{"formula": "antimony(III) oxide", "sg": "P6_3mc, No. 186", "case": "under 12 GPa", "measured": "Sb2O3 (Fd-3m) at ambient pressure: volume = 17.17 Å³/atom (diffraction)", "xc": "PBEsol", "V/N [Å3/atom]": 12}
{"formula": "Na2FeGeS4", "sg": "C2, No. 5", "case": "parallel spin configuration", "xc": "SOGGA", "V/N [Å3/atom]": 22}
{"formula": "LiSb3O4Br2", "sg": "Amm2, No. 38", "xc": "r2SCAN+D4", "V/N [Å3/atom]": 17}
{"formula": "Bi2AlS4I", "sg": "C2/m, No. 12", "xc": "PBEsol", "V/N [Å3/atom]": 25}
{"formula": "LaRh2P", "sg": "Cmmm, No. 65", "xc": "PBEsol", "V/N [Å3/atom]": 18}
{"formula": "Hf3Pt2CoAl3", "sg": "P-62m, No. 189", "xc": "HSE06", "V/N [Å3/atom]": 17}
{"formula": "Ba2MgSeO6", "sg": "Fm-3m, No. 225", "case": "biaxially strained by +1.2% in the (001) plane", "xc": "MACE-MPA-0 (machine-learned potential)", "V/N [Å3/atom]": 13}
{"formula": "ordered Ga0.5Al0.5N", "sg": "P3m1, No. 156", "case": "P3m1-type order, 38% pairs of dissimilar atoms", "xc": "PET-OMAD-S (machine-learned potential)", "V/N [Å3/atom]": 11}
{"formula": "NaCl-type gallium(II) telluride", "case": "under 6 GPa", "measured": "GaTe (C2/m) at ambient pressure: volume = 29.94 Å³/atom (diffraction)", "xc": "MACE-MPA-0 (machine-learned potential)", "V/N [Å3/atom]": 24}
{"formula": "plattnerite (lead(IV) oxide)", "measured": "volume = 13.88 Å³/atom (diffraction)", "xc": "r2SCAN", "V/N [Å3/atom]": 14}
{"formula": "Cd2Hg5S7", "sg": "R3m, No. 160", "xc": "PET-OMat-S (machine-learned potential)", "V/N [Å3/atom]": 27}
{"formula": "W5Ta", "sg": "P4/mmm, No. 123", "case": "biaxially strained by -2% in the (001) plane", "xc": "r2SCAN", "V/N [Å3/atom]": 16}
{"formula": "CABB", "sg": "Fm-3m, No. 225", "case": "biaxially strained by +1% in the (111) plane", "xc": "TPSS", "V/N [Å3/atom]": 38}
{"formula": "sodium nickelate", "sg": "P2/c, No. 13", "measured": "NaNiO2 (C2/m): volume = 9.98 Å³/atom (diffraction)", "xc": "PBEsol", "V/N [Å3/atom]": 10}
{"formula": "Ir8AgAu", "sg": "P2/m", "xc": "PET-OMat-S (machine-learned potential)", "V/N [Å3/atom]": 15}
{"formula": "Fr2NiF6", "sg": "Fm-3m", "case": "-0.75% biaxial strain in the (001) plane", "xc": "PBEsol", "V/N [Å3/atom]": 20}